Calculated properties

orthorhombic HfSiO₄ (space group No. 69)
functional: PBE
remark: doubtful: it includes the strain energy of another functional's geometry
E_f: -3.02 eV atom⁻¹
observed: HfSiO4 (I41/amd): formation enthalpy = -2050 kJ/mol (powder, 298 K, drop solution calorimetry)

monoclinic ZrTaTi₂Ge₂Si₆ (space group No. 5)
functional: PET-OMat-S (machine-learned potential)
E_f: -0.47 eV atom⁻¹

rhombohedral ordered Ta₀.₅Nb₀.₅C (space group No. 166)
functional: LDA
remark: doubtful: it includes the strain energy of another functional's geometry
E_f: -0.68 eV atom⁻¹

hexagonal WSeTe (space group No. 186)
functional: TPSS
remark: doubtful: it includes the strain energy of another functional's geometry
E_f: -0.27 eV atom⁻¹